At the rev-vdW-DF2 level, L12 Pt3Sn [Pm-3m] ((001)-plane biaxial strain: -1%) shows a calculated band gap of 0.00 eV.
According to r2SCAN+rVV10, CoTeI [Pmmn] (+0.8% uniaxial strain along [100]) has a longest distance from I to its first shell of neighbours of 2.596 Å and a mean transverse strain of -0.254 %.
According to DFT-LDA, Cd2PbZnSTe3 [Amm2] has a lowest optical phonon at the zone centre (negative if imaginary) of -34.96 cm⁻¹.
At the DFT (PBEsol) level, fcc copper shows a density of states within about 0.2 eV of the Fermi level of 0.298 states/eV per atom, a mean Fermi velocity of 10.87 10⁵ m/s, a Drude plasma energy (mean over directions) of 9.079 eV and a resistivity times mean free path, ρλ (mean over directions) of 6.521 10⁻¹⁶ Ω m². Experiment gives it a plasma energy of 9.3 eV (bulk, Drude parameter).
According to DFT (PBEsol), Mg2WO5 (magnesium tungsten oxide) [Cmcm] has a bulk modulus of 127 GPa.
According to MS-B86bl, Hf2In2N [R-3m] has a density of states within about 0.2 eV of the Fermi level of 0.369 states/eV per atom.
At the HSE06 hybrid DFT level, Ba2TlVO6 (barium thallium vanadium oxide) [Fm-3m] shows a calculated band gap of 2.60 eV.
According to HSE06 hybrid DFT, InAl2AsSb2 [Cm] has a calculated band gap of 0.42 eV.
According to r2SCAN meta-GGA, Hf4AgC2S [P-6m2] has a formation energy of -1.03 eV/atom.
According to DFT (PBEsol), InGaAlP3 [P63mc] has a lowest optical phonon at the zone centre (negative if imaginary) of 37.87 cm⁻¹.
According to rVV10, ordered Hf0.2Ti0.8S2 [C2/m] ((001)-plane biaxial strain: +1.6%) has a volume of 20.7 Å³/atom.
At the PET-OMAD-S (machine-learned potential) level, InGa2P3 [C2/m] shows a mean lattice thermal conductivity at 300 K of 17.61 W/(m K) and a mean lattice thermal conductivity at 300 K with a single isotope of each element of 17.80 W/(m K).
At the PET-OMAD-S (machine-learned potential) level, AgAl3As2Te2 [P-4m2] (-0.8% biaxial strain in the (100) plane) shows a volume of 26.0 Å³/atom.
According to DFT-LDA, MoGeO2 [C2/m] ((010)-plane biaxial strain: -1%) (remark: doubtful) has a density of states within about 0.2 eV of the Fermi level of 0.337 states/eV per atom and an energy relative to the unstrained cell of 2.061 meV/atom.
At the r2SCAN meta-GGA level, ordered CaHf0.5Zr0.5Sb0.5P1.5 [Pm] ((001)-plane biaxial strain: -0.5%) shows a longest distance from Hf to its first shell of neighbours of 2.879 Å and a strain normal to the (001) plane of 0.393 %.
According to SG4, FrScS2 (francium scandium sulfide) [P63/mmc] has an elastic constant C13 of 27.16 GPa, an elastic constant C33 of 111.3 GPa, an elastic constant C44 of 28.74 GPa, a Poisson's ratio (Hill average) of 0.248, a longitudinal speed of sound in a polycrystal of 4.103 km/s and a transverse speed of sound in a polycrystal of 2.373 km/s.
According to SevenNet-0 (machine-learned potential), the Hf-Ni-Bi compound HfNiBi [F-43m] ((110)-plane biaxial strain: +3%) has a lowest optical phonon at the zone centre (negative if imaginary) of 109.0 cm⁻¹.
According to DFT (PBEsol), the Ni-Au-Al compound Ni4AuAl3 [P4/mmm] has a lowest optical phonon at the zone centre (negative if imaginary) of 87.40 cm⁻¹, a resistivity from phonons at 300 K (in the basal plane) of 7.153 μΩ cm, a resistivity from phonons at 300 K (along c) of 10.14 μΩ cm, an electron-phonon coupling constant λ of 0.252 and an electrons' mean free path at 300 K of 12.77 nm.
At the SCAN level, Sr2RuN2 [I4/mmm] shows a formation energy of -0.64 eV/atom.
At the DFT (PBEsol) level, RuMo2Al [Ama2] (remark: without LO-TO splitting) shows a highest zone-center phonon of 362 cm-1.
According to r2SCAN+D3(BJ), TeS2 [R-3m] (-3% biaxial strain in the (0001) plane, other dimensions held) has an energy relative to the unstrained cell of 18.87 meV/atom and a mean in-plane stress, positive in tension of -4.338 GPa.
At the WC level, LuCuSi [P63mc] (+1% biaxial strain in the (0001) plane) shows a volume of 16.9 Å³/atom. When unstrained LuCuSi (P63/mmc) is measured, the volume is 17.33 Å³/atom (diffraction).
According to DFT (PBEsol), vanadium monoxide [P-62m] has a density of states within about 0.2 eV of the Fermi level of 1.044 states/eV per atom, a spin polarisation near the Fermi level of 21.51 % and a largest spin moment on one atom of 0.701 μB.
According to r2SCAN+SOC, the Ti-V-Ni-Pd compound Ti5VNiPd [Pmm2] ((100)-plane biaxial strain: +3%) has a volume of 15.5 Å³/atom.
According to DFT-LDA, cobalt monoboride [P63/mmc] (same cell size and shape as PtB) has a magnetic moment of 0.00 μB/atom.
According to HSE06 hybrid DFT, Al5Ge (aluminum germanide) [Cmmm] has a density of states within about 0.2 eV of the Fermi level of 0.316 states/eV per atom.
According to r2SCAN meta-GGA, HfZrSi2As2 [P4mm] (on the lattice of HfZrGe2As2) has a resistivity from phonons at 300 K (in the basal plane) of 18.36 μΩ cm, a resistivity from phonons at 300 K (along c) of 90.63 μΩ cm, an electron-phonon coupling constant λ of 0.525 and an electrons' mean free path at 300 K of 6.835 nm.
At the SCAN level, ordered Hf0.5Ti0.5O2 [I41md] (+3.6% [001] uniaxial strain) shows a calculated band gap of 2.77 eV. In experiments on Hf0.5Ti0.5O2 (orthorhombic, Pbcn), the optical gap is 3.42 eV (film, annealed, indirect allowed transition, XPS Hf:Ti 0.38:0.62, optical absorption).
At the DFT (PBEsol) level, PdNiGe (palladium nickel germanide) [P4/nmm] ((110)-plane biaxial strain: +1.5%) shows a volume of 13.5 Å³/atom.
At the DFT-LDA level, TeBr3 [Cm] shows a calculated smallest direct gap of 2.030 eV.
According to EAM (force field), the Co-Fe-Al compound Co2FeAl [Fm-3m] (-1.2% [001] uniaxial strain) has an energy relative to the unstrained cell of 0.575 meV/atom and a uniaxial stress, positive in tension of -1.263 GPa.
At the r2SCAN+D3(BJ)+SOC level, RbTaSCl4 [C2] shows a formation energy of -1.77 eV/atom.